| compound | symmetry | system | theory | remark | maximum zone-center phonon frequency (no LO-TO splitting) [cm-1] | expt. |
|---|---|---|---|---|---|---|
| RaMg2TeS2 | Immm | - | PET-MAD-S 1.6 (machine-learned potential) | without LO-TO splitting | 318 | - |
| AlZnMgSr | F-43m | at 1.5 GPa | DFT (PBEsol) | without LO-TO splitting | 232 | - |
| VTi2SiC4 | P3m1 | -1.5% uniaxial strain along [11-20] | PET-OMat-S (machine-learned potential) | without LO-TO splitting | 755 | - |
| Ba2AuCu | R3m | - | PET-OMAD-S (machine-learned potential) | without LO-TO splitting | 144 | - |
| Al2S2Se | Imm2 | - | DFT (PBEsol) | without LO-TO splitting | 436 | - |
| ZnLaAsN | R3m | - | DFT (PBEsol) | without LO-TO splitting | 520 | - |
| GaNb5 | P2/m | -0.75% uniaxial strain along [100] | r2SCAN meta-GGA | without LO-TO splitting | 242 | - |
| HgK2GeSe4 | I-42m | - | PET-OMAD-S (machine-learned potential) | without LO-TO splitting | 261 | - |
| SnZr2Se6 | P-3m1 | - | rVV10 | without LO-TO splitting | 242 | - |
| Ir2LaB2N | I4/mmm | +1.6% uniaxial strain along [001] | r2SCAN meta-GGA | without LO-TO splitting | 1019 | - |
| V4GaPb | P4/mmm | - | SevenNet-l3i5 (machine-learned potential) | without LO-TO splitting | 272 | - |
| rock-salt NbC | - | +0.75% uniaxial strain along [111] | optB88-vdW | without LO-TO splitting | 504 | unstrained NbC (Fm-3m): zone-centre TO phonon = 17 THz, or 567 cm⁻¹ (zone-centre optical mode, TO and LO not distinguished) |
| In3BN2As2 | Cm | - | PET-MAD-S 1.6 (machine-learned potential) | without LO-TO splitting | 860 | - |
| In2Mn | P4/mmm | - | PET-OMat-S (machine-learned potential) | without LO-TO splitting | 242 | - |
| SnZnAg2S4 | I-42m | +1% biaxial strain in the (001) plane | BEEF-vdW | without LO-TO splitting | 309 | - |
| Cu2Pt2AsPS4 | Cm | at 4 GPa | DFT (PBEsol) | without LO-TO splitting | 449 | - |
| PdMoTi | P4/nmm | on the lattice of VMoPd | DFT (PBEsol) | without LO-TO splitting | 305 | - |
| Sn2ZnZr | P4/mmm | - | PET-OMat-S (machine-learned potential) | without LO-TO splitting | 176 | - |
| NaRbAsH | P3m1 | - | PET-OMat-S (machine-learned potential) | without LO-TO splitting | 1932 | - |
| Sn2YMg | P4/mmm | +2.25% shear strain between [001] and [110] | r2SCAN meta-GGA | without LO-TO splitting | 209 | - |
| CuSe | Pmmn | on the lattice of CuTe | HSE06+D3(BJ) | without LO-TO splitting | 219 | unstrained CuSe (hexagonal CuSe, P63/mmc): highest zone-centre phonon = 262 cm⁻¹ (powder, micro-Raman spectroscopy) |
| AuPd5 | P4/mmm | - | r2SCAN meta-GGA | without LO-TO splitting | 210 | - |
| ZnCdSi2SbP3 | P1 | at 8 GPa | DFT-LDA | without LO-TO splitting | 536 | - |
| Rb3OI | Pm-3m | - | SevenNet-0 (machine-learned potential) | without LO-TO splitting | 151 | - |
| TaYAs | I4/mmm | +0.75% biaxial strain in the (001) plane | HSEsol | without LO-TO splitting | 224 | - |
| ordered PbS0.5Se0.5 | I4_1/amd | at 3 GPa | DFT (PBEsol) | without LO-TO splitting | 194 | - |
| PdPtHf2 | Amm2 | - | MACE-MPA-0 (machine-learned potential) | without LO-TO splitting | 153 | - |
| Zn2Cu2Ca | I4/mmm | - | DFT (PBEsol) | without LO-TO splitting | 226 | - |
| SnAuY | P6_3mc | - | DFT (PBEsol) | without LO-TO splitting | 184 | - |
| Pb4SSe2Te | P4/mmm | +1% biaxial strain in the (001) plane | PET-MAD-S 1.6 (machine-learned potential) | without LO-TO splitting | 188 | - |
| GaIn2AsSb2 | I-4m2 | - | DFT (PBEsol) | without LO-TO splitting | 210 | - |
| 2H-ScCuO2 | P63/mmc | +1% uniaxial strain along [0001] | DFT (PBEsol) | without LO-TO splitting | 724 | - |